Calculated properties

Formula	Symmetry	Method	E_form [eV per atom]	expt.
spinel Sn3N4	Fd-3m	HSE06 hybrid DFT	0.23	-
Ba3Tb2P4S16	Pbcn	rVV10	-1.24	-
AlB2-type ZrB2	P6/mmm	BEEF-vdW, with its ensemble's spread	-1.02	formation enthalpy -292.9 kJ/mol, or -1.012 eV/atom (298 K, vapour pressure)
Tl2TeI6	P21/c	r2SCAN meta-GGA	-0.45	-
MgFe2O4 (magnesium ferrite)	Imma	RPBE	-1.58	MgFe2O4 (magnesioferrite, Fd-3m): formation enthalpy -1427 kJ/mol (298.15 K)
sulvanite Cu3NbSe4	P-43m	DFT-LDA	-0.47	-
double perovskite barium nickel tungstate	-	optB88-vdW	-2.60	-
FeB-type manganese monoboride	Pnma	rev-vdW-DF2	-0.50	formation enthalpy -75.31 kJ/mol (298 K)
Na2SrGeS4	R3c	r2SCAN-L	-1.34	-
L12 ThRh3	-	r2SCAN0	-0.97	formation enthalpy -241 kJ/mol (high-temperature direct synthesis calorimetry)
tetragonal TlInSe2	I4/mcm	HSEsol	-0.61	-
rocksalt europium(II) selenide	-	r2SCAN0	-2.44	formation enthalpy -392.4 kJ/mol (rock-salt, 298 K)